Calculated properties

CrF2 in P21/c; PET-OMATPES (a learned potential that was trained on r2SCAN), at its own relaxed structure and not DFT's; mean atomic volume: 13.0 A^3/atom; vs observed: volume = 12.96 Å³/atom (diffraction)
NaYTe4O10 in P42/nbc; optB86b-vdW; mean atomic volume: 16.8 A^3/atom; vs observed: volume = 16.82 Å³/atom (298 K, diffraction)
cubanite (CuFe2S3) in Pnma; HSE06 hybrid DFT; mean atomic volume: 19.3 A^3/atom; vs observed: volume = 18.68 Å³/atom (diffraction)
Ba3Zr2S7 in P42/mnm; HSE06 hybrid DFT; mean atomic volume: 26.6 A^3/atom; vs observed: volume = 26.32 Å³/atom (153 K, diffraction)